Computed values

Al$_{2}$GaN$_{3}$ [Imm2, #44] (-0.75% uniaxial strain along [001]) was studied in DFT (PBEsol), where its lowest zone-center optical phonon frequency (negative if imaginary) equals 212.8 cm^-1, its direction-averaged optical dielectric constant equals 4.981 and its isotropically averaged refractive index n(λ → ∞) equals 2.232. As measured, Al2GaN3 (alloy, P63mc) has a refractive index of 2.174 (film, in the basal plane, prism coupling at 632.8 nm). Al$_{4}$Sb$_{3}$Se [Pmm2, #25] was studied in DFT-LDA, where its volume per atom equals 21.9 Å³/atom. Within SCAN+rVV10, AlPd$_{2}$V [Fm$\bar{3}$m, #225] (remark: not the ground state) is found to have a volume per atom of 14.3 Å³/atom. Within DFT (PBEsol), CuPS [Pmn21] is found to have a lowest zone-center optical phonon frequency (negative if imaginary) of 95.56 cm^-1. Within WC, SrTiF6 [R-3m] is found to have a formation enthalpy of -3.62 eV/atom. HSbSi [P3m1, #156] was studied in PBEsol on HSE06 bands with spin–orbit coupling, where its direction-averaged μ$_{e}$ at 300 K equals 402.9 cm2/V·s, its electron mobility perpendicular to the c axis at 300 K equals 486.9 cm2/V·s, its μ$_{e}$,∥c (300 K) equals 235.0 cm2/V·s, its direction-averaged hole drift mobility at 300 K equals 730.4 cm2/V·s, its hole mobility within the (001) plane at 300 K equals 1078 cm2/V·s and its hole mobility along the c axis at 300 K equals 34.27 cm2/V·s. IrLiSnTi [F$\bar{4}$3m, #216] was studied in DFT (PBEsol), where its harmonic average of the effective mass of holes over crystal directions equals 0.802 m_0, its Hill shear modulus equals 73.50 GPa, its E$_{Hill}$ equals 190.8 GPa, its elastic constant C$_{11}$ equals 217.9 GPa and its elastic constant C$_{12}$ equals 126.7 GPa. MgNb$_{2}$O$_{6}$ [P2$_{1}$/c, #14] was studied in r2SCAN+D3(BJ) (remark: doubtful: it includes the strain energy of another functional's geometry), where its formation enthalpy equals -2.92 eV/atom. In experiments on MgNb2O6 (Pbcn), the formation enthalpy is -2576 kJ/mol, or -2.966 eV/atom (powder, DSC heat of reaction of MgO with Nb2O5). Within EAM (force field), L12 AlNi$_{3}$ (+1.6% biaxial strain in the (001) plane) is found to have a lowest zone-center optical phonon frequency (negative if imaginary) of 209.6 cm^-1. C$_{3}$Ge$_{2}$Sn$_{5}$ [I$\bar{4}$m2, #119] was studied in DFT (PBEsol), where its formation enthalpy equals 0.66 eV/atom. Within PET-OMat-S (machine-learned potential), AlP [P4$_{2}$/mnm, #136] (remark: without LO-TO splitting) is found to have a top zone-centre optical mode of 454 cm^-1. Within r2SCAN+D3(BJ), Bi$_{4}$S$_{3}$Sb$_{2}$ [P$\bar{3}$m1, #164] (remark: without LO-TO splitting) is found to have a top zone-centre optical mode of 225 cm^-1. Na3HgF6 [R3] (at 16 GPa) was studied in HSE12s, where its volume per atom equals 11.3 Å³/atom. Within WC, In2S3 [R-3c] (remark: doubtful: it includes the strain energy of another functional's geometry) is found to have a ΔE relative to C2/m of -11.51 meV/atom. ZrVSb [I4/mmm] was studied in r2SCAN meta-GGA, where its volumetric mass density equals 7.490 g cm⁻³, its average nearest-neighbor distance ⟨d$_{NN}$⟩ equals 2.800 angstrom, its lattice parameter a equals 4.027 angstrom, its lattice parameter c equals 14.43 angstrom and its mean distance d$_{avg}$ of the 9 nearest atoms from the Sb site equals 2.838 angstrom. Within r2SCAN meta-GGA, Ba2Co3IrAs4 [C222] (remark: doubtful: the cell and its end members may not have kept one structure) is found to have a mixing enthalpy with respect to I4/mmm BaIr$_{2}$As$_{2}$ and I4/mmm BaCo$_{2}$As$_{2}$ of -18.66 meV/atom. B$_{6}$NP$_{5}$ [P3m1, #156] was studied in DFT (PBEsol), where its electron effective mass equals 0.37 m_0. BaLaPd$_{2}$ [P4/mmm, #123] was studied in GAM, where its density of states N(E) averaged over approximately E$_{F}$ ± 0.2 eV equals 0.729 states/eV per atom and its average v$_{F}$ equals 3.780 10⁵ m/s. GeInY$_{2}$ [Amm2, #38] was studied in DFT (PBEsol), where its intrinsic resistivity at 300 K equals 36.0 μΩ·cm. Within MACE-MPA-0 (machine-learned potential), AgBaGa$_{3}$ [I4mm, #107] (+2.4% biaxial strain in the (001) plane) is found to have a ΔE vs. the undeformed cell of 4.508 meV/atom and a half-trace of the in-plane stress tensor (compression negative) of 1.249 GPa. Within LDA (VWN), Rb2KTlI4 [P2/m, No. 10] (uniaxial strain ∥ [100]: -2.4%) is found to have a calculated direct gap E$_{g}$,dir of 3.266 eV. wurtzite GaSb was studied in HISS (remark: doubtful: it includes the strain energy of another functional's geometry), where its relative energy vs. the sphalerite-type polymorph equals 12.64 meV/atom. Within PBEsol on HSE06 bands with spin–orbit coupling, CaAl2Si2-type As$_{2}$BaMg$_{2}$ is found to have a direction-averaged μ$_{e}$ at 300 K of 77.34 cm2/V·s, an electron mobility perpendicular to the c axis at 300 K of 99.66 cm2/V·s, a μ$_{e}$,∥c (300 K) of 32.69 cm2/V·s, a direction-averaged hole drift mobility at 300 K of 69.52 cm2/V·s, a hole mobility within the (001) plane at 300 K of 78.33 cm2/V·s and a hole mobility along the c axis at 300 K of 51.91 cm2/V·s. O$_{4}$SiSr$_{2}$ [Fddd, #70] was studied in HSE06 hybrid DFT, where its calculated electronic band gap equals 5.67 eV. Within r2SCAN meta-GGA, AlAsGa$_{3}$Sb$_{3}$ [Pmm2, #25] (+1.2% biaxial strain in the (100) plane) (remark: without LO-TO splitting) is found to have a top zone-centre optical mode of 329 cm^-1. K2ThCu2S4 [C2/m] (at 3 GPa) was studied in HISS, where its calculated electronic band gap equals 2.24 eV. In experiments on K2ThCu2S4 (C2/m) at ambient pressure, the optical gap is 2.17 eV (at an unstated temperature, by optical spectroscopy). Li$_{3}$S$_{3}$Sc$_{2}$Te$_{3}$Y [P31m, #157] (-1.6% biaxial strain in the (10-10) plane) was studied in r2SCAN meta-GGA, where its ΔE vs. the undeformed cell equals 3.463 meV/atom and its half-trace of the in-plane stress tensor (compression negative) equals -1.412 GPa. Within r2SCAN meta-GGA, Cr$_{6}$Hf$_{2}$Ta$_{3}$Zr [Cmmm, #65] is found to have a formation enthalpy of 0.15 eV/atom. Within DFT (PBEsol), In$_{2}$CH$_{2}$ [P$\bar{3}$m1, #164] is found to have a lowest zone-center optical phonon frequency (negative if imaginary) of 105.8 cm^-1. Rb2SnH6 [Fm-3m] was studied in PET-OMat-S (machine-learned potential), where its formation enthalpy equals -0.02 eV/atom. LaLi$_{2}$NaP$_{2}$ [P$\bar{3}$m1, #164] was studied in DFT-LDA, where its formation enthalpy equals -0.98 eV/atom. Within SCAN, Au$_{2}$CdScSi$_{2}$ [P$\bar{6}$m2, #187] (remark: doubtful: it includes the strain energy of another functional's geometry) is found to have a formation enthalpy of -0.53 eV/atom.